{"compound": "MgSc2SnN4", "space_group": "#25", "method": "r²SCAN+SOC", "me* [m0]": 0.21}
{"compound": "W2Ru5Ir", "space_group": "Amm2", "method": "DFT-PBEsol", "bulk modulus B0 [GPa]": 350}
{"compound": "Y2PdAu3Ga4", "space_group": "P-4m2", "system": "on the lattice of Y2PdCu3Ga4", "method": "HSE12s", "calculated band gap [eV]": 0.0}
{"compound": "hexagonal uranium disilicide", "system": "under biaxial strain of +1% in the (10-10) plane", "method": "DFT-r2SCAN", "mean atomic volume [Å^3/atom]": 18, "expt.": "unstrained USi2 (P6/mmm): volume = 20.08 Å³/atom (diffraction)"}
{"compound": "Mn5Pd", "space_group": "#38", "method": "SevenNet-0 (machine-learned potential)", "remark": "without LO-TO splitting", "highest-frequency Γ mode without LO–TO splitting [cm-1]": 304}
{"compound": "ScInS2", "space_group": "R-3m", "method": "SCAN+rVV10", "me* [m0]": 0.87}
{"compound": "Ba3SrTi4O10", "space_group": "#139", "method": "DFT-PBEsol", "calculated density [g/cc]": 5.693, "average distance from each atom to its closest neighbor [angstrom]": 2.134, "a-axis lattice constant [angstrom]": 5.564, "c [angstrom]": 16.04, "⟨d⟩ from the Sr site to its 12 NNs [angstrom]": 2.814}
{"compound": "Pb5CdSeTe5", "space_group": "#156", "system": "fixed Pb5ZnSeTe5 cell", "method": "DFT-HSE06", "calculated Eg (direct) [eV]": 1.379, "harmonic average of the effective mass of holes over crystal directions [m0]": 0.347}
{"compound": "TiIrGe", "space_group": "P-62m", "method": "LAK", "remark": "doubtful: it includes the strain energy of another functional's geometry", "ΔEf [eV/atom]": -0.8}
{"compound": "alpha-strontium metasilicate", "space_group": "#15", "system": "+2.4% [010] uniaxial strain, lateral dimensions fixed", "method": "DFT-PBEsol", "energy relative to the unstrained structure [meV/atom]": 2.492, "σ (uniaxial, tension positive) [GPa]": 2.522}
{"compound": "La2NiPtO6", "space_group": "#12", "system": "up-up-down spin configuration", "method": "DFT-HSE06", "net spin moment [μB/atom]": 0.1}
{"compound": "SnPd2Te3Se3", "space_group": "#156", "method": "rev-vdW-DF2", "calculated band gap [eV]": 0.0}
{"compound": "PtNb2Se6", "space_group": "#12", "system": "under 3 GPa pressure", "method": "DFT (LDA)", "DOS within ~0.2 eV of EF [states/eV per atom]": 0.206}
{"compound": "K2NaHfOF5", "space_group": "#107", "method": "DFT-HSE06", "ΔEf [eV/atom]": -3.3}
{"compound": "MnCu4In3", "space_group": "#156", "method": "PET-OMat-S (machine-learned potential)", "remark": "without LO-TO splitting", "highest-frequency Γ mode without LO–TO splitting [cm-1]": 226}
{"compound": "beta-SnS", "space_group": "Cmcm", "system": "-1% biaxial strain in the (010) plane", "method": "DFT-r2SCAN", "energy relative to the unstrained structure [meV/atom]": 1.966, "average in-plane stress (tensile positive) [GPa]": -1.230}
{"compound": "Ga4Bi2SeS", "space_group": "#119", "method": "SevenNet-0 (machine-learned potential)", "softest optical mode frequency at q = 0 (negative if unstable) [cm-1]": -132.7}
{"compound": "Ga7P6Sb", "space_group": "#160", "method": "PET-OMat-S (machine-learned potential)", "bulk modulus B0 [GPa]": 68}
{"compound": "InGa3B4Se8", "space_group": "#156", "method": "r²SCAN+D3(BJ)", "mean atomic volume [Å^3/atom]": 20}
{"compound": "LiFeI4", "space_group": "#10", "method": "HSEsol", "calculated band gap [eV]": 0.8}
{"compound": "InGaCuO4", "space_group": "R3m", "method": "DFT-HSE06", "remark": "doubtful: it includes the strain energy of another functional's geometry", "ΔEf [eV/atom]": -1.4}
{"compound": "ScTaFeGe2", "space_group": "#12", "method": "DFT-PBEsol", "θD from elastic constants [K]": 400.9}
{"compound": "MgWN2", "space_group": "#194", "method": "AM05", "remark": "doubtful", "me* [m0]": 0.46}
{"compound": "FeRh2S4", "space_group": "#2", "system": "+1% strain applied along the [001] axis", "method": "DFT-PBEsol", "net spin moment [μB/atom]": 0.0}
{"compound": "Sc6PAs5", "space_group": "#12", "method": "vdW-DF-C09", "DOS within ~0.4 eV of EF [states/eV per atom]": 0.147}
{"compound": "V5Se2S2", "space_group": "#12", "system": "under biaxial strain of +3.6% in the (001) plane", "method": "DFT-PBEsol", "DOS within ~0.2 eV of EF [states/eV per atom]": 0.701, "energy relative to the unstrained structure [meV/atom]": 28.88, "average in-plane stress (tensile positive) [GPa]": 8.414}
{"compound": "monoclinic tantalum(IV) telluride", "space_group": "#12", "system": "under 3 GPa pressure", "method": "rev-vdW-DF2", "mean atomic volume [Å^3/atom]": 25, "expt.": "TaTe2 (C2/m) at ambient pressure: volume = 26.32 Å³/atom (diffraction)"}
{"compound": "hexagonal SrNiO3", "space_group": "P63/mmc", "method": "HISS", "calculated band gap [eV]": 3.8}
{"compound": "CsNbN2", "space_group": "#227", "method": "DFT-HSE06", "strong-absorption onset (α = 10 μm⁻¹) [eV]": 2.845, "spectral reflectance at 589 nm [%]": 20.22, "n(589 nm)": 2.634, "n(193 nm)": 2.030, "optical extinction coefficient at a wavelength of 193 nm": 0.552}
{"compound": "Al5AgSeS7", "space_group": "#160", "method": "PET-OMat-S (machine-learned potential)", "Hill shear modulus [GPa]": 30.69, "Young's modulus E in the Hill approximation [GPa]": 81.39, "elastic stiffness c11 [GPa]": 134.5, "elastic stiffness c12 [GPa]": 60.24, "elastic stiffness c13 [GPa]": 42.52, "elastic stiffness c33 [GPa]": 142.0}
{"compound": "Hf10PdPt", "space_group": "#12", "method": "vdW-DF2", "DOS within ~0.4 eV of EF [states/eV per atom]": 1.250}
{"compound": "Ag4Ga4Se7Te", "space_group": "P3m1", "method": "rev-vdW-DF2", "calculated density [g/cc]": 5.591, "average distance from each atom to its closest neighbor [angstrom]": 2.553, "a-axis lattice constant [angstrom]": 4.274, "c [angstrom]": 26.11, "⟨d⟩ from the Ag site to its 4 NNs [angstrom]": 2.597}